Simulation summary

I substituting for Se in Zn3Se2Te in Imm2 (1 in 10) was studied in GGA-PBEsol, where its calculated width of the largest electronic gap close to E_F equals 0.975 eV and its calculated electronic gap between occupied and empty levels equals 0.000 eV. Within HISS, a neutral Ru self-interstitial in 6H-perovskite Ba₃CaRu₂O₉ (supercell size: 30 atoms) (remark: not the ground state) is found to have a calculated width of the largest electronic gap close to E_F of 2.183 eV, a calculated electronic gap between occupied and empty levels of 2.183 eV, a M_tot per cell of 8 μ_B and a maximum local spin moment of 1.735 μ_B. A neutral vacant Hg site (next to 4 Se) in Cd₂Hg₂Se₃Te in P3m1 (supercell size: 32 atoms) was studied in HSE, where its calculated width of the largest electronic gap close to E_F equals 0.657 eV and its calculated electronic gap between occupied and empty levels equals 0.000 eV. Within SCAN0, a Sb atom occupying a Se lattice site (next to 3 Cd and 1 Zn) in Cd₂ZnSeTe₂ in P3m1 (1 out of 6) is found to have a calculated width of the largest electronic gap close to E_F of 1.521 eV and a calculated electronic gap between occupied and empty levels of 0.000 eV. Within DD-RSH-CAM, a neutral vacant S site (next to 5 Sn and 1 Sr) in SrSnS₂ in Pmn2₁ (supercell size: 32 atoms) is found to have a calculated width of the largest electronic gap close to E_F of 0.665 eV and a calculated electronic gap between occupied and empty levels of 0.665 eV. A Se atom occupying a S lattice site (site 1 of 3) in Rb₂SiS₃ in C2/m (dopant: Se, 4.17%) was studied in HSE, where its calculated width of the largest electronic gap close to E_F equals 3.811 eV and its calculated electronic gap between occupied and empty levels equals 3.811 eV. A Se atom occupying a Ge lattice site in Zr₃GeO₈ in I4̄2m (1 out of 4) was studied in r²SCAN, where its calculated width of the largest electronic gap close to E_F equals 3.505 eV and its calculated electronic gap between occupied and empty levels equals 3.505 eV. Within HSE, InGa2As3 in Pmm2 is found to have a calculated width of the largest electronic gap close to E_F of 0.870 eV and a calculated electronic gap between occupied and empty levels of 0.870 eV. Within HSE, a neutral vacant O site (site 3 of 4) in Mg₆CdZnO₈ in C2/m (supercell size: 32 atoms) is found to have a calculated width of the largest electronic gap close to E_F of 2.827 eV and a calculated electronic gap between occupied and empty levels of 2.827 eV. Within HSE, CdHg4Te5 in I-4 is found to have a calculated width of the largest electronic gap close to E_F of 0.252 eV and a calculated electronic gap between occupied and empty levels of 0.252 eV. Measurements on Hg0.8Cd0.2Te (alloy, F-43m) find a band gap of 0.16 eV (298 K, optical absorption). Within r²SCAN, a Ga atom occupying an In lattice site (4-fold site) in InBr₂ in Pnna (1 out of 16) is found to have a calculated width of the largest electronic gap close to E_F of 2.602 eV and a calculated electronic gap between occupied and empty levels of 2.602 eV. A Hf atom occupying a Ti lattice site (site 1 of 4) in Ti₂Pt₂GeSi in R3m (dopant: Hf, 8.33%) was studied in HISS, where its calculated width of the largest electronic gap close to E_F equals 1.810 eV and its calculated electronic gap between occupied and empty levels equals 1.810 eV. Y₂Sc₄AlN₇ in R3̄m was studied in HSE, where its calculated width of the largest electronic gap close to E_F equals 1.010 eV and its calculated electronic gap between occupied and empty levels equals 1.010 eV. Within HSE, S substituting for Br (3-fold site) in NaIBr3 in P-1 (1 in 18) (remark: doubtful) is found to have a calculated width of the largest electronic gap close to E_F of 1.335 eV. Within HSE, a Bi atom occupying a Se lattice site (next to 6 Pb) in MgPb₂Se₃ in P3̄m1 (1 out of 12) is found to have a calculated width of the largest electronic gap close to E_F of 0.538 eV and a calculated electronic gap between occupied and empty levels of 0.000 eV. beta-Ge₃N₄ in P6₃/m was studied in r2SCAN+SOC, where its calculated width of the largest electronic gap close to E_F equals 2.713 eV and its calculated electronic gap between occupied and empty levels equals 2.713 eV. Within optB88-vdW, RbNaMg2P2 in P4mm is found to have a calculated width of the largest electronic gap close to E_F of 1.232 eV and a calculated electronic gap between occupied and empty levels of 1.232 eV. A neutral vacant Ga site (site 3 of 7) in Ga₇As₄Sb₃ in Cm (supercell size: 28 atoms) was studied in HSE, where its calculated width of the largest electronic gap close to E_F equals 0.308 eV and its calculated electronic gap between occupied and empty levels equals 0.000 eV. A neutral vacant S site (site 3 of 8) in Cd₃ZnS₄ in Pm (supercell size: 32 atoms) was studied in CAM-B3LYP, where its calculated width of the largest electronic gap close to E_F equals 4.367 eV and its calculated electronic gap between occupied and empty levels equals 4.367 eV. Within r²SCAN, NiAs-type MgTe is found to have a calculated width of the largest electronic gap close to E_F of 1.360 eV and a calculated electronic gap between occupied and empty levels of 1.360 eV. As measured, MgTe (F-43m) has a band gap of 3.6 eV. A Zn atom occupying a Mg lattice site in orthorhombic MgGeN₂ (1 out of 8) was studied in GW (G0W0 from r2SCAN), where its calculated width of the largest electronic gap close to E_F equals 4.279 eV and its calculated electronic gap between occupied and empty levels equals 4.279 eV. Measurements on MgGeN2 (Pna21) find a band gap of 4.28 eV (film, optical transmittance). A Cl atom occupying a F lattice site (next to 1 Sc) in ScAg₂CoF₇ in Imma (1 out of 28) was studied in r2SCANh (remark: not the ground state), where its calculated width of the largest electronic gap close to E_F equals 2.412 eV, its M_tot per cell equals 12 μ_B and its maximum local spin moment equals 2.721 μ_B. Within HSE, Ga₆Al₁₅Si₂P₁₉ in P1 (dopants far apart) (remark: doubtful: the cells may be in different spin or electronic states, so their differences needn't come from the stated change) is found to have a calculated width of the largest electronic gap close to E_F of 1.592 eV. Within r²SCAN, CaZrO₃ in R3̄ is found to have a calculated width of the largest electronic gap close to E_F of 5.387 eV and a calculated electronic gap between occupied and empty levels of 5.387 eV.